Simulation summary

[DFT-r2SCAN] Y2H3Te (P-3m1): atomic volume = 15 A^3/atom
[r2SCAN+rVV10] Pd3P4S2 (P21/c): atomic volume = 18 A^3/atom
[DFT-r2SCAN] Ag3Sn2Si3P6 (I-43m): atomic volume = 20 A^3/atom; vs measured: volume = 19.60 Å³/atom (diffraction)
[DFT-r2SCAN] Fe4RhAlSi4 (iron rhodium aluminum silicide) (P4mm): atomic volume = 11 A^3/atom
[r2SCAN+rVV10] Cd2PI (Pna21): atomic volume = 32 A^3/atom
[DFT-r2SCAN] Ga3Rh5O12 (gallium rhodium oxide) (R3): atomic volume = 10 A^3/atom
[DFT-r2SCAN] calcium silicon nitride (Pbca): atomic volume = 12 A^3/atom; vs measured: volume = 12.11 Å³/atom (150 K, diffraction)
[DFT-r2SCAN] BaBe2La4O10Sr (P2_1): atomic volume = 14 A^3/atom